Simulation summary

formula, space group, system, method, remark, top optical phonon [cm-1], measured
MgSe, R3m, uniaxial [11̄00] strain of +2%, PBEsol, without LO-TO splitting, 304, -
rocksalt OSr, Fm3̄m, uniaxial [110] strain of +1%, r2SCAN, without LO-TO splitting, 223, unstrained OSr (Fm-3m): highest zone-centre phonon = 224.2 cm⁻¹ (TO mode)